Tm2Cu2O5 (Pna21): theory against experiment

### Volume
| source | value | notes |
|---|---|---|
| expt. | 12.75 Å³/atom | diffraction |
| r2SCAN+U | 12.53 Å³/atom | calculated |
| r²SCAN | 12.52 Å³/atom | calculated |